DFT results

At the SevenNet-0+D3(BJ) (machine-learned potential) level, stannite Cu2HgGeS4 (No. 121) (+0.75% equibiaxial strain in (001)) shows a lowest optical phonon at the zone centre (negative if imaginary) of 41.29 cm⁻¹.
According to GGA-PBEsol, VPtNi (Imm2) (-2% uniaxial strain along [100]) has a longest distance from V to its first shell of neighbours of 2.698 Å and a mean transverse strain of 0.576 %.
According to GGA-PBEsol, Na2Cu4S3 (No. 12) (-2.4% equibiaxial strain in (010)) has a volume of 16 Å³/atom. In experiments on unstrained Na2Cu4S3 (C2/m), the volume is 16.50 Å³/atom (diffraction).
At the GGA-PBE level, GeSb2Se4 (No. 166) (+0.75% equibiaxial strain in (0001)) (remark: doubtful) shows a density of states within about 0.2 eV of the Fermi level of 0.330 states/eV per atom.
According to PET-MAD-S 1.6+D3(BJ) (machine-learned potential), HfS2 (hafnium(IV) sulfide) (No. 227) (-2% equibiaxial strain in (111)) has a volume of 22 Å³/atom.
At the PBE+D3(BJ) level, BiI3 (bismuth(III) iodide) (No. 147) ((0001) plane strained biaxially by +3.6%, remaining dimensions unchanged) (remark: doubtful) shows a hole mass (harmonic mean over directions) of 4.342 m_e.
At the BLYP level, layered lithium cobaltate (No. 166) (-0.5% equibiaxial strain in (11-20)) (remark: doubtful) shows an electron effective mass of 1.53 m_e.
According to GGA-PBE, cubic perovskite lead zirconium oxide has a volume of 15 Å³/atom. In the lab, PbZrO3 (Pbam) shows a volume of 14.25 Å³/atom (300 K, diffraction).